Computed values

Crystal & Symmetry & System & measured & Functional & Remark & Result \\
\hline
AgGaTe2 & I-42d & -2.25% uniaxial strain along [110] & unstrained AgGaTe2 (I-42d): volume = 29.51 Å³/atom (diffraction) & optB88-vdW & - & volume per atom 32 Å³ per atom \\
AlPtIrTa & R3m & at the lattice parameters of TaIrCoAl & - & r²SCAN & - & DOS within ~0.4 eV of E$_F$ 0.760 states/eV per atom; maximum zone-centre phonon frequency ω$_{max}$ of the modelled cell 311.5 cm-1 \\
ThMgI$_4$Br$_2$ & C2/m & - & - & rVV10 & - & volume per atom 40 Å³ per atom \\
α-quartz GeO$_2$ & P3$_1$21 & under biaxial strain of +1.5% in the (0001) plane & unstrained GeO2 (P42/mnm): static permittivity = 14.5 (single crystal, in the basal plane, infrared reflectance) & GGA-PBEsol & - & low-frequency dielectric constant 6 \\
SnCdBr$_6$ & R$\bar{3}$ & - & - & BEEF-vdW & - & Debye characteristic temperature from elastic data 150.3 K \\
CdK$_2$SiS$_4$ & I$\bar{4}$2m & - & - & BEEF-vdW & - & min. optical phonon freq. at Γ (imag. as negative) 67.14 cm-1 \\
ordered Mg$_{0.2}$Cd$_{0.8}$S$_{0.6}$Te$_{0.4}$ & R3m & - & - & r²SCAN & - & min. optical phonon freq. at Γ (imag. as negative) 22.99 cm-1 \\
tetragonal TiPbO$_3$ & - & +1% strain applied along the [100] axis & unstrained TiPbO3 (tetragonal, P4mm): density = 7.94 g/cm³ (calculated from crystal structure) & r²SCAN & - & density 7.632 g/cm3; mean nearest-neighbour distance 1.985 Å; distance from O to its farthest first-shell neighbor 1.988 Å; ⟨ε$_⊥$⟩ -0.706 % \\
In$_3$Rh$_4$Pd$_2$Gd$_3$ & Imm2 & - & - & rev-vdW-DF2+U+SOC & - & net magnetic moment μ 1.8 Bohr magnetons per atom \\
AlCdPSe & R3m & - & - & LDA & - & min. optical phonon freq. at Γ (imag. as negative) 62.33 cm-1 \\
ordered In$_{0.2}$Ga$_{0.8}$Sb & I$\bar{4}$m2 & - & - & HISS & - & electron band mass 0.05 m0 \\
CuScS$_2$ & R$\bar{3}$m & - & - & N12 & without LO-TO splitting & top zone-centre optical mode 434 cm-1 \\
YGa2AlN4 & Pmm2 & - & - & r²SCAN & - & harmonic average of the effective mass of holes over crystal directions 2.229 m0 \\
Al$_4$Ta$_2$Sc & I4/mmm & - & - & GGA-PBEsol & - & elastic modulus C$_{33}$ 258.9 GPa; elastic modulus C$_{44}$ 87.58 GPa; VRH Poisson's ratio 0.229; longitudinal wave speed c$_L$ in a polycrystal 5.912 km s⁻¹; transverse acoustic velocity v$_T$ in polycrystalline form 3.506 km s⁻¹; Debye characteristic temperature from elastic data 445.8 K \\
NbCsRb$_2$Se$_4$ & I$\bar{4}$2m & - & - & HSE & - & calculated E$_{gap}$ 2.9 eV \\
BiAlNaH & P6$_3$mc & - & - & PET-OMat-S (machine-learned potential) & - & min. optical phonon freq. at Γ (imag. as negative) 27.23 cm-1 \\
KNaTe & F$\bar{4}$3m & - & - & GGA-PBEsol & - & low-frequency dielectric constant 7 \\
ordered Sn$_{0.5}$Ge$_{0.5}$S$_2$ & I$\bar{4}$ & - & - & PET-OMAD-S (machine-learned potential) & - & E$_f$ -0.3 eV per atom \\
YCuOSe & P4/nmm & at 5 GPa & YCuOSe (tetragonal, P4/nmm) at ambient pressure: optical gap = 2.58 eV (powder, direct, diffuse reflection) & DD-PBE0 & - & calculated minimum direct band gap 2.560 eV \\
SnHgSe & Cmme & under biaxial strain of +2% in the (001) plane & - & rev-vdW-DF2 & - & DOS within ~0.2 eV of E$_F$ 0.119 states/eV per atom; half-trace of the in-plane stress tensor (compression negative) 1.857 GPa \\
GaSc$_2$N$_3$ & Pmmm & - & - & GGA-PBEsol & - & calculated minimum direct band gap 0.490 eV \\
HfCa$_4$Ba$_2$O$_8$ & I4/mmm & - & - & revPBE0+SOC & - & calculated E$_{gap}$ 5.2 eV \\
TaTi$_2$S$_5$Se & P3m1 & at 3 GPa & - & r2SCAN+D3(BJ) & - & calculated E$_{gap}$ 0.0 eV \\
ordered In$_{0.25}$Ga$_{0.5}$Al$_{0.25}$Sb & I$\bar{4}$2m & - & - & TM & - & E$_f$ -0.1 eV per atom \\
Cs$_2$H$_2$TeSe & P1 & - & - & r²SCAN & - & volume per atom 38 Å³ per atom \\
ordered Sn$_{0.5}$Si$_{0.5}$O$_2$ & Pnc2 & - & - & r²SCAN & - & min. optical phonon freq. at Γ (imag. as negative) 147.5 cm-1; direction-averaged optical dielectric constant 3.819; isotropically averaged refractive index n(λ → ∞) 1.954 \\
Sn$_2$Cu$_2$Ni & P$\bar{6}$m2 & shear strain of +3.6% between the [1$\bar{1}$00] and [0001] directions & - & GGA-PBEsol & - & min. optical phonon freq. at Γ (imag. as negative) 85.69 cm-1 \\
InYAgNaI$_6$ & R3 & - & - & PET-OMat-S (machine-learned potential) & - & bulk modulus 14 GPa \\
Mg$_2$CaS$_3$ & P$\bar{3}$m1 & - & - & GGA-PBEsol & - & electron band mass 0.47 m0 \\
Ag$_2$MgSrSi$_2$ & P$\bar{3}$m1 & - & - & LDA & - & E$_f$ -0.3 eV per atom \\
Na2TlSbSe4 & I-42m & on the lattice of Na2TlPSe4 & - & DD-RSH-CAM & - & calculated minimum direct band gap 2.761 eV \\
ordered Mg$_{0.125}$Cd$_{0.875}$O & P3m1 & - & - & HSE & - & calculated E$_{gap}$ 1.5 eV \\